First-principles data

- cubic Cu2O in Pn-3m, #224: PET-OMat-S (machine-learned potential) softest optical mode frequency at q = 0 (negative if unstable) 43.53 cm^-1
- monoclinic Al6AsP2Sb3 in Cm, #8, uniaxial strain ε = -0.8% along [001]: PBE average electron effective mass 0.13 m_0
- antifluorite Na2S in Fm-3m, #225, +0.5% (001) biaxial strain: PBE calculated bandgap 2.42 eV
- BiScSe2Te, nanosheet: HSE06 (remark: doubtful) ionisation energy 6.69 eV
- cubic Sr4GeBr4 in P-43m, #215, in the unit cell of Ca4GeBr4: PBEsol mean nearest-neighbour distance 2.913 Å, average distance from the Sr site to its 5 nearest neighbors 2.947 Å
- cubic ordered Cs0.5Li0.5TaO3 in Fm-3m, #225: SevenNet-l3i5 (machine-learned potential) Voigt–Reuss–Hill shear modulus 106.6 GPa, modulus of elasticity (Hill average) 268.2 GPa
- monoclinic ordered Si0.5Ge0.125Sn0.375 in P2, #3: PET-MAD-S 1.6 (machine-learned potential) volume per atom 25.6 Å^3/atom
- trigonal ZnSiPAs in P3m1, #156: PET-OMAD-S (machine-learned potential) E_f -0.17 eV per atom
- rhombohedral Nb2LiAgO6 in R3, #146, in the unit cell of NaLiNb2O6: HSE06@PBE calculated bandgap 4.27 eV
- Al2S3 in R3: PBEsol volume per atom 20.9 Å^3/atom
- orthorhombic ordered Cd0.75Zn0.25Te0.5Se0.5 in Amm2, #38, uniaxial strain ε = -1.2% along [001]: r²SCAN average electron effective mass 0.10 m_0
- trigonal SnZrS3Se in P3m1, #156, in the unit cell of TiSnS3Se: optB86b-vdW (remark: doubtful: the gap is so narrow that the bands may be crossed or inverted) calculated minimum direct energy gap 0.813 eV
- CsCuCl3 in C2221, +1% biaxial strain in the (001) plane: PBEsol harmonic mean of the directional hole effective masses 2.442 m_0, strain energy per atom 0.334 meV atom⁻¹, average of the two in-plane principal stresses (tension taken as positive) 0.329 GPa
- tetragonal H2O in P42nm, #102, uniaxial strain ε = +3.6% along [001]: rev-vdW-DF2 average electron effective mass 0.45 m_0
- PdPtTe2 in P-3m1: PET-OMat-S (machine-learned potential) (remark: without LO-TO splitting) highest-frequency Γ mode without LO–TO splitting 153 cm^-1
- orthorhombic SnZrPb2O6 in Amm2, #38: PBEsol E_f -2.04 eV per atom
- monoclinic Si2GeO6 in C2, #5, +2.4% (001) biaxial strain: PBE (remark: doubtful) harmonic mean of the directional hole effective masses 3.266 m_0
- orthorhombic Mo2Ti in Fmmm, #69, +0.5% (010) biaxial strain: MACE-MPA-0 (machine-learned potential) volume per atom 15.9 Å^3/atom
- orthorhombic In2B2N3P in Pmm2, #25: PBE electronic density of states near the Fermi level (within about 0.2 eV) 0.411 states/eV per atom
- hexagonal FeAg6O4 in P63mc, #186: r²SCAN magnetic moment 0.00 μB per atom
- rhombohedral ordered Mg0.5Zn0.5SnO3 in R3, #146, biaxially strained by +2.4% in the (0001) plane, cell otherwise fixed: MACE-MPA-0 (machine-learned potential) strain energy per atom 15.66 meV atom⁻¹, average of the two in-plane principal stresses (tension taken as positive) 8.377 GPa
- LiScO2 in P41212: optB88-vdW harmonic mean of the directional hole effective masses 4.913 m_0
- LaRu3Si2 in P6/mmm, +2% biaxial strain in the (10-10) plane: PBE calculated bandgap 0.00 eV [measured: unstrained LaRu3Si2 (phase not stated): band gap = 0 eV (a metal, no gap)]
- rhombohedral Al2Ga2N3As in R3m, #160: MACE-MPA-0 (machine-learned potential) B_0 131 GPa
- tetragonal FeLiF4 in I41/amd, #141, at p = 7.5 GPa: PBE (remark: not the ground state) magnetic moment 0.83 μB per atom
- hexagonal Ge2Sb2Te5 in P-3m1, +5.4% shear strain between [11-20] and [0001]: revPBE (remark: doubtful: the k-points may have missed a band edge, or a crossing of bands) calculated minimum direct energy gap 0.279 eV [measured: unstrained Ge2Sb2Te5 (hexagonal, P-3m1): optical gap = 0.5 eV]
- cubic SnAgEr in F-43m, #216: SevenNet-0 (machine-learned potential) softest optical mode frequency at q = 0 (negative if unstable) 110.9 cm^-1
- tetragonal CuCe2S4 in I4/mmm, #139: MACE-MPA-0 (machine-learned potential) Voigt–Reuss–Hill shear modulus 21.54 GPa, modulus of elasticity (Hill average) 58.70 GPa, elastic constant C11 149.1 GPa, elastic constant C12 28.67 GPa, elastic constant C13 39.83 GPa, elastic constant C33 126.0 GPa
- tetragonal PbSi2N4 in I-42d, #122, in the unit cell of GeSi2N4: PBE softest optical mode frequency at q = 0 (negative if unstable) 76.75 cm^-1, mean high-frequency relative permittivity 6.593, directionally averaged long-wavelength refractive index 2.568
- monoclinic ordered Hf0.5Ti0.5N in C2, #5, -1.2% (001) biaxial strain: PBEsol electronic density of states near the Fermi level (within about 0.4 eV) 0.378 states/eV per atom, strain energy per atom 4.782 meV atom⁻¹, average of the two in-plane principal stresses (tension taken as positive) -6.179 GPa
- Hf3TiO8 in P-43m: PBEsol softest optical mode frequency at q = 0 (negative if unstable) 104.6 cm^-1, mean high-frequency relative permittivity 5.540, directionally averaged long-wavelength refractive index 2.354, double refraction (n_e − n_o) 0.000
- rhombohedral MnO in R-3m, #166: SevenNet-0 (machine-learned potential) (remark: doubtful) volume per atom 11.4 Å^3/atom [measured: MnO (Fm-3m): volume = 10.97 Å³/atom (diffraction)]